Simulation summary

hybrid DFT (HSE06) run on TaNb [P21/m] finished: E_f = -0.01 eV/atom
DD-r2SCANH run on Ba2MgBi2 [Cmc21] finished: calculated smallest direct gap = 1.204 eV
DFT-PBEsol run on ordered MgPbS₁.₅Se₀.₅ [R3m, #160] finished: lowest zone-centre optic mode frequency (negative when imaginary) = -30.58 cm-1
PET-MAD-S 1.6 (machine-learned potential) run on wurtzite Si₀.₅Ge₀.₅, at p = 4 GPa (remark: without LO-TO splitting) finished: top zone-centre optical mode = 436 cm-1 [lab value: Si0.5Ge0.5 (diamond-type random alloy, Fd-3m): highest zone-centre phonon = 490 cm⁻¹ (film, 300 K, Raman scattering)]
MACE-MPA-0 (machine-learned potential) run on ZrTiNi2Cu2In2 [P-4m2] (remark: without LO-TO splitting) finished: top zone-centre optical mode = 215 cm-1
hybrid DFT (HSE06) run on Al₂InN₃ [P3m1, #156], (10-10) biaxial strain, ε = +2.25% finished: calculated E_g = 1.87 eV
r2SCAN+D3(BJ)-ATM run on BaCu2TiS3Se [P1] finished: lowest zone-centre optic mode frequency (negative when imaginary) = 45.47 cm-1
HISS run on LuGa4AlP6 [P3m1] finished: volume = 21.4 Å3/atom
PET-OMAD-S (machine-learned potential) run on W₂LaSi₂C [P4/mmm, #123] finished: C44 = 79.87 GPa, Poisson's ratio ν_H in the Hill approximation = 0.273, longitudinal wave speed c_L in a polycrystal = 5.441 km s⁻¹, transverse acoustic velocity v_T in polycrystalline form = 3.042 km s⁻¹, θ_D^el = 399.3 K
hybrid DFT (HSE06) run on CuIn2 [R-3m] finished: volume = 21.3 Å3/atom
RS-DDH run on RuRbF₆ [R-3m, #166] finished: largest single-site spin moment (m_max) = 2.343 μ_B
PET-OMat-S (machine-learned potential) run on wurtzite InSb [P63mc], +0.75% uniaxial strain along [0001] (remark: without LO-TO splitting) finished: top zone-centre optical mode = 162 cm-1 [lab value: unstrained InSb (zinc blende, F-43m): highest zone-centre phonon = 180 cm⁻¹ (Raman spectroscopy)]